Simulation summary

When BeCu2PbSe4 (I-42m, No. 121) (at the lattice parameters of BeCu2GeSe4) is calculated with MS-PBEl, the density of states within about 0.2 eV of the Fermi level is 0.262 states/eV per atom.
When GaAl3As3Sb (P3m1, No. 156) (+1.2% isotropic strain within the (0001) plane) is calculated with GFN1-xTB (tight binding), the volume is 24 Å³ per atom.
When WMoRhCu (Pmmm, No. 47) is calculated with MACE-MPA-0 (machine-learned potential), the lowest optical phonon at the zone centre (negative if imaginary) is 90.14 cm⁻¹.
We ran PBEsol on CrMo2Pt6Zn3 (Cmmm, No. 65) (remark: not the ground state) and found that its bulk modulus is 226 GPa.
When Cd2HgIn3Sb3S3 (Cm) is calculated with AM05, the energy of mixing from CdInSbS and HgInSbS in the R3m structure is -1.402 meV/atom.
We ran r2SCAN+D3(BJ) on GaTe (gallium(II) telluride) (R-3m, No. 166) and found that its density is 5.381 g/cm³, its mean distance to the nearest neighbour is 2.541 Å, its lattice constant a is 4.084 Å, its lattice constant c is 25.29 Å and its mean distance from the Te site to its 3 nearest neighbours is 2.666 Å. In the lab, GaTe (monoclinic, C2/m) shows a density of 5.44 g/cm³.
We ran r²SCAN on zinc-blende cadmium(II) selenide (under uniaxial strain of +1.5% in the [111] direction) and found that its calculated smallest direct gap is 0.978 eV. When unstrained CdSe (zincblende, F-43m) is measured, the band gap is 1.7 eV (300 K).
We ran SevenNet-0 (machine-learned potential) on YScB4 (Immm, No. 71) and found that its formation energy is -0.7 eV per atom.
When La3YLu2Sb3Bi3 (Cm, No. 8) is calculated with r²SCAN, the formation energy is -1.3 eV per atom.
We ran SevenNet-0 (machine-learned potential) on VCrNi8 (P4/m) (+2.4% biaxial strain in the (001) plane, other dimensions held) and found that its energy relative to the unstrained cell is 15.22 meV/atom and its mean in-plane stress, positive in tension is 9.038 GPa.
When Sn2CuIn (P4/mmm, No. 123) is calculated with r²SCAN (remark: doubtful), the mean Fermi velocity is 11.04 10⁵ m/s.
When Mn2InC2 (Cmmm, No. 65) is calculated with BEEF-vdW (remark: not the ground state), the magnetic moment is 1.3 μB per atom.
When VPtTe4 (P-3m1, No. 164) is calculated with r2SCAN+rVV10, the magnetic moment is 0.3 μB per atom.
We ran r2SCAN+D3(BJ)-ATM on Zr2In2N (R-3m) and found that its formation energy is -1.0 eV per atom.
We ran SevenNet-0 (machine-learned potential) on BaRh3Ge2 (P6/mmm, No. 191) and found that its formation energy is -0.7 eV per atom.
When Rh3P3I4Cl2 (Cm) is calculated with EV93, the hole mass (harmonic mean over directions) is 0.847 m_e.
We ran PET-OMAD-S (machine-learned potential) on CaSnSe2 (P4/mmm, No. 123) and found that its volume is 26 Å³ per atom.
When ZrZn2 (P-62m, No. 189) is calculated with r²SCAN, the volume is 17 Å³ per atom. When ZrZn2 (Fd-3m) is measured, the volume is 16.86 Å³/atom (diffraction).
We ran r²SCAN on LiNi2Si (Fm-3m, No. 225) and found that its volume is 10 Å³ per atom.
When Cs2ZnSn (Cmcm) is calculated with PBEsol (remark: doubtful), the mean electronic relative permittivity is 10.65 and the long-wavelength refractive index (mean over directions) is 3.264.
When AlB2P3 (P3m1, No. 156) is calculated with HSE06, the calculated band gap is 0.8 eV.
We ran MS2 on Sc2AgGa (Fm-3m, No. 225) and found that its calculated band gap is 0.0 eV.
We ran r²SCAN on Ag2CuNbTe4 (P-42m) and found that its lowest optical phonon at the zone centre (negative if imaginary) is 40.93 cm⁻¹, its mean lattice thermal conductivity at 300 K is 2.983 W/(m K), its lattice thermal conductivity across the c axis at 300 K is 2.661 W/(m K), its lattice thermal conductivity along the c axis at 300 K is 3.626 W/(m K) and its mean lattice thermal conductivity at 300 K with a single isotope of each element is 3.005 W/(m K).
We ran PBEsol on AgCu2InSe4 (I-42m, No. 121) (at the lattice parameters of AgCd2InSe4) (remark: without LO-TO splitting) and found that its highest zone-center phonon is 157 cm⁻¹.